Calculated properties

compound; space group; system; method; result; measured
thallium bismuth ditelluride; R-3m, #166; -; PBE; "unit cell dimension a 4.582 angstrom; unit-cell parameter c 24.18 angstrom"; a = 4.527 Å (X-ray diffraction)
Ge1 Pt6 Si7 Ti2; Cm, #8; intermediate pair; r²SCAN; "unit cell dimension a 11.12 angstrom; b-axis length 14.35 angstrom; unit-cell parameter c 8.302 angstrom; shortest Ge–Ge distance 3.347 angstrom"; -
Al1 Ga3 N4; P1, #1; -; r²SCAN; "unit cell dimension a 3.167 angstrom; b-axis length 5.483 angstrom; unit-cell parameter c 6.042 angstrom; mass per unit volume 5.429 g/cm³; mean nearest-neighbour distance 1.919 angstrom; mean nearest-neighbour (NN) distance of aluminum for a coordination number of 4 1.900 angstrom"; -
Ta3Mo3Al2C4; P3m1; Si substituting for Al (site 1 of 2), 25% Si; PBEsol; "unit cell dimension a 3.065 angstrom; unit-cell parameter c 18.49 angstrom; avg. dopant–NN distance (12 neighbors) 2.843 angstrom; relative change in volume per atom -0.819 %"; -
Cu1 Ni2 Zn1; Fm-3m, #225; -; PBEsol; unit cell dimension a 5.627 angstrom; -
S8 V1 W3; Pmm2, #25; -; r2SCAN+D3(BJ); "unit cell dimension a 3.169 angstrom; b-axis length 12.19 angstrom; unit-cell parameter c 5.496 angstrom; mass per unit volume 6.718 g/cm³; mean nearest-neighbour distance 2.380 angstrom; mean nearest-neighbour (NN) distance of tungsten for a coordination number of 6 2.399 angstrom"; -
HfTaSe4; P2/m; -; PBE+D3(BJ); "unit cell dimension a 6.076 angstrom; b-axis length 3.560 angstrom; unit-cell parameter c 6.194 angstrom; mass per unit volume 8.369 g/cm³; mean nearest-neighbour distance 2.613 angstrom; angle between the a and c axes of the conventional cell 90.06 deg"; -
actinium; Fm-3m, #225; -; r²SCAN; unit cell dimension a 5.694 angstrom; -